When TlI (Cmcm) is measured, the band gap is 2.87 eV (single crystal, 2 K, polarised reflectance). We ran HSE06@PBE on orthorhombic thallium monoiodide [Cmcm] and found that its computed smallest direct gap is 2.530 eV.

When trigonal Hf2PtS4Se2 [P-3m1] is calculated with GW (G0W0 from PBE), the computed smallest direct gap is 1.879 eV.

When tetragonal SiWO5 [I4mm] (at a pressure of 6 GPa) is calculated with HSE06@PBE, the computed smallest direct gap is 3.572 eV.

When monoclinic Sn3GeO4 [Cm] (+2% uniaxial deformation along [001]) is calculated with LDA, the computed smallest direct gap is 1.537 eV.

When corundum-type Mg4Ta2O9 ((11-20)-plane biaxial strain: +2.4%, cell clamped out of plane) is calculated with HSE06@PBE, the computed smallest direct gap is 6.143 eV.

We ran PBE+D3 on trigonal Mg8S7Se [P3m1] and found that its computed smallest direct gap is 2.946 eV.

We ran revTPSS on monoclinic Mg3Al2N4 [C2/c] (-1.2% uniaxial deformation along [100]) and found that its computed smallest direct gap is 2.867 eV.

When rhombohedral Ba2LaTaO6 [R-3] is calculated with revPBE, the computed smallest direct gap is 3.814 eV.

We ran PBE0@PBE on monoclinic GaAl2B3N6 [Cm] (+1.5% uniaxial deformation along [010]) and found that its computed smallest direct gap is 4.162 eV.

When a sheet of hafnium(IV) sulfide is calculated with GGA-PBE, the computed smallest direct gap is 2.108 eV.

In experiments on unstrained ZnS (zincblende, F-43m), the band gap is 3.68 eV (300 K). When sphalerite (zinc monosulfide) ((001)-plane biaxial strain: +3%, cell clamped out of plane) is calculated with BLYP, the computed smallest direct gap is 1.456 eV.

In experiments on unstrained BaTiO3 (tetragonal, P4mm), the smallest direct gap is 3.13 eV (single crystal, 298 K, from k^2 extrapolation, optical absorption edge). We ran GGA-PBE on rhombohedral BaTiO3 [R3m] (-2% uniaxial strain along [0001]) and found that its computed smallest direct gap is 2.855 eV.

We ran GGA-PBEsol on Sc3BN4 [P21/m] and found that its computed smallest direct gap is 0.434 eV.

When monoclinic Y3Sc2InN6 [P2/m] (+1.5% uniaxial deformation along [100]) is calculated with GGA-PBEsol, the computed smallest direct gap is 0.528 eV.

We ran HSE06@PBE on orthorhombic Tl2ClI [Amm2] and found that its computed smallest direct gap is 2.100 eV.

We ran HSE06@PBE on alpha-calcium orthosilicate [P-3m1] and found that its computed smallest direct gap is 5.982 eV.